MnBaSb2 in I4/mmm
functional: DFT-PBE
unit-cell edge length a: 4.460 Å
c: 24.54 Å
density: 5.930 g/cc
mean nearest-neighbor separation: 3.050 Å
shortest center-to-vertex distance in the Ba coordination polyhedron: 3.575 Å
maximum first-shell Ba–neighbour separation r_max: 4.015 Å
observed: a = 4.53, c = 24.34 Å (diffraction)